{"compound": "tetragonal Rb2MnCl5Br", "space_group": "I4mm, tetragonal", "method": "DFT (PBEsol)", "computed electronic band gap [eV]": 0.96}
{"compound": "monoclinic Zn4Cd2Te5Se", "space_group": "Cm, monoclinic", "method": "GW (G0W0 from HSE06)", "computed electronic band gap [eV]": 2.01}
{"compound": "trigonal HfPt2S4Se2", "space_group": "P-3m1, trigonal", "method": "optB86b-vdW", "volume per atom [Å^3/atom]": 20.9}
{"compound": "β-V2O5", "space_group": "P21/m", "method": "vdW-DF-cx", "remark": "doubtful: it includes the strain energy of another functional's geometry", "ΔE_f [eV/atom]": -2.50, "expt.": "V2O5 (Pmmn): formation enthalpy = -1550 kJ/mol (298 K, Kubaschewski thermochemical tables)"}